Y4Ga2O9 (C2/m) by HSE06 hybrid DFT -> calculated band gap 4.7 eV
Sn8AuCo15Mn8 (F-43m, cubic) by r2SCAN meta-GGA -> volume 14 Å³ per atom
YFe4P2 (P42/mnm) by r2SCAN meta-GGA -> volume 14 Å³ per atom
SbP4 (P2/m) by r2SCAN+rVV10 -> magnetic moment 0.0 μB per atom
Gd3KO2NI3 (C2/m, monoclinic), site: Gd3 by an estimate of Ce³⁺'s light (PBEsol ΔSCF and a learned potential's force constants) -> estimated Stokes shift of Ce³⁺ 0.31 eV, estimated width of each of Ce³⁺'s two emission bands at 300 K 242 meV
bismuth iron garnet (Bi3Fe5O12) by r2SCAN+rVV10 -> bulk modulus 155 GPa
SnMg26As18 (R-3m, rhombohedral) by HSE06 hybrid DFT -> calculated band gap 1.6 eV
Mg2TeSe (102) surface (I-42d, tetragonal) by r2SCAN+rVV10 -> surface energy 0.5 J/m²
LiFe7Co16Sn7P (F-43m) by r2SCAN, quasi-harmonic to first order -> mean linear thermal expansion at 300 K by r2SCAN 10.4 10⁻⁶/K, mean linear thermal expansion from 300 to 1000 K by r2SCAN 11.2 10⁻⁶/K, mean Grüneisen parameter at 300 K by r2SCAN 1.83, thermal pressure coefficient at 300 K by r2SCAN 5.41 MPa/K
Hf3NbC4 (Pm-3m) by r2SCAN meta-GGA -> volume 12 Å³ per atom
LiRh2O4 (P21/c) by r2SCAN meta-GGA -> largest atomic moment 0.25 μB, magnetisation 0.00 T, lead of parallel spins over the best other order -2 meV per magnetic atom
TiAlLaSrO6 (F-43m, cubic) by r2SCAN meta-GGA -> volume 11 Å³ per atom
Nd2Ge2O7 (Fd-3m) by HSE06 hybrid DFT (remark: 4f levels left out) -> calculated band gap 4.4 eV
CuBiS2 (C2/m, monoclinic) by HSE06 hybrid DFT -> calculated least direct gap 1.58 eV; vs measured: CuBiS2 (Pnma): band gap = 1.65 eV
ReScMgN4 (R3, rhombohedral) by r2SCAN meta-GGA -> bulk modulus 67 GPa
Hg3ScHf5N5 (P3m1) by r2SCAN meta-GGA -> mean surface energy of the equilibrium shape 0.94 J/m², share of the equilibrium shape on its main form of face 55 %, flatness of the equilibrium shape 2.48, elongation of the equilibrium shape 1, sphericity of the equilibrium shape 0.75, formation energy of a 5 nm particle -1.305 eV per atom
ZnNi2Mg5Sb2Te4 (R3m, rhombohedral) by r2SCAN+rVV10 -> density 5.60 g/cm³, energy above competing phases 44 meV/atom, cohesive energy 3.27 eV/atom, states at Fermi level 0.18 per eV per atom
Ga3PtNi2 (010) surface (P2_12_12_1, orthorhombic), treated as non-magnetic by r2SCAN meta-GGA -> work function 4.5 eV
Sn2TiO6 (P4_2/mnm, tetragonal) by an optimally tuned hybrid (PBE-based) -> tuned share of exact exchange at short range 23.8 %, spread of the Wannier function that it's tuned on 0.94 Å²
AlBeSm3O7 (P6_3, hexagonal) by HSE06 hybrid DFT (remark: 4f levels left out) -> calculated least direct gap 6.38 eV
YScC (F-43m) by r2SCAN meta-GGA -> formation energy -0.5 eV per atom
MnFeCo (P21/m), (012) surface by r2SCAN meta-GGA -> surface energy 2.4 J/m²
Al2Ga2ZnMgTe2Se6 (C2, monoclinic) by the study of doping limits (r2SCAN+rVV10, against HSE06's band edges) -> p-type doping limit above the valence-band top 0.90 eV, n-type doping limit below the conduction-band bottom 0.95 eV, lower doping limit 0.90 eV
PtHo2 (312) surface (I4/mcm, tetragonal) by r2SCAN meta-GGA -> surface energy 1.0 J/m²